## β-sodium azide, +1% [11-20] uniaxial strain
r2SCAN results
remark: doubtful: the cell may not be fully relaxed
electron band mass: 1.37 mₑ

## ZnTe (F-43m), +2% uniaxial strain along [111]
PBE results
average volume per atom: 30 Å³ per atom
expt.: unstrained ZnTe (F-43m): volume 28.22 Å³/atom (diffraction)

## alpha-lithium oxide
HSE06 results
calculated electronic band gap: 6.7 eV
expt.: band gap 8.0 eV

## Ag₂Sn (Fm-3m)
r2SCAN results
D_calc: 8.193 g/cm^3
average distance from each atom to its closest neighbor: 2.803 Å
a-axis lattice constant: 6.472 Å
Ag-site bond length averaged over the 4 nearest neighbours: 2.803 Å

## rutile lead dioxide
PBE results
average volume per atom: 15 Å³ per atom
expt.: volume 13.88 Å³/atom (diffraction)

## gallium antimonide (GaSb), external pressure of 4 GPa
PBEsol results
a-axis lattice constant: 5.979 Å
D_calc: 5.950 g/cm^3
average distance from each atom to its closest neighbor: 2.589 Å
d_min(Sb–first shell): 2.589 Å
largest Sb–ligand distance in the first coordination shell: 2.589 Å
relative volume change: -6.375 %
expt.: GaSb (sphalerite, F-43m) at ambient pressure: a = 6.095 Å (298 K); GaSb (zincblende, F-43m) at ambient pressure: density 5.6 g/cm³ (300 K)

## Sc₃InN₄ (I4/mmm)
PET-OMAD-S (machine-learned potential) results
bulk modulus B: 195 GPa

## VFeSb (F-43m), external pressure of 6 GPa
PBEsol results
a-axis lattice constant: 5.663 Å
D_calc: 8.360 g/cm^3
average distance from each atom to its closest neighbor: 2.452 Å
d_min(Fe–first shell): 2.452 Å
largest Fe–ligand distance in the first coordination shell: 2.452 Å
relative volume change: -3.083 %
expt.: VFeSb (F-43m) at ambient pressure: a = 5.82 Å (powder)